crystal	space group	functional	V/N [Å³/atom]	experiment
In2GaAlO6	Pm, No. 6	DFT-r2SCAN	11.2	-
SrSm2S2F4	P-4m2, No. 115	DFT-r2SCAN	17.5	-
CsTmS2	P63/mmc	r2SCAN+rVV10	27.6	-
TlSc2AsS2	P-3m1, No. 164	DFT-r2SCAN	22.5	-
Ca3V2O8	C2/m, No. 12	DFT-r2SCAN	12.9	-
MnBrCl	P2/m, No. 10	r2SCAN+rVV10	24.6	-
NiNb2Se6	P-3m1	r2SCAN+rVV10	21.0	-
wurtzite CuI	P63mc	DFT-r2SCAN	27.3	volume = 28.51 Å³/atom (diffraction)